orthorhombic Sr2ZnBiAs [Cmc2_1] by r2SCAN+D4 -> volume 31 Å³/atom
Au2AsPSe8 [C2] by r2SCAN+D3(BJ) -> volume 26 Å³/atom
BaTi2Ir2 [I4/mmm] by HSE12s -> volume 21 Å³/atom
orthorhombic C4N6 [Cmce] by r2SCAN+D3(BJ) -> volume 14 Å³/atom [measured: volume 14.21 Å³/atom (150 K, diffraction)]
rhombohedral HgGeF6 [R-3] by DFT-LDA -> volume 12 Å³/atom
In2B4As3Sb3 [P3m1] by DFT-LDA -> volume 20 Å³/atom
NiAl4 [R-3m] by HSE06 hybrid DFT -> volume 15 Å³/atom
antiperovskite Mg3NAs [Pm-3m] by PET-MAD-S 1.6 (machine-learned potential) -> volume 15 Å³/atom
LiSc2NbO6 [R3], +1.5% biaxial strain in the (0001) plane by PBEsol0+SOC -> volume 11 Å³/atom
Cd2ZnTe3 [P3m1], +0.5% biaxial strain in the (0001) plane by r2SCAN meta-GGA -> volume 33 Å³/atom
W2NiAl3 [R-3m] by EAM (force field) (remark: doubtful: it relaxed to a cell whose proportions differ from the given one's by over 8%) -> volume 15 Å³/atom
SnSi3 [R-3m], +3% biaxial strain in the (0001) plane by r2SCAN meta-GGA -> volume 25 Å³/atom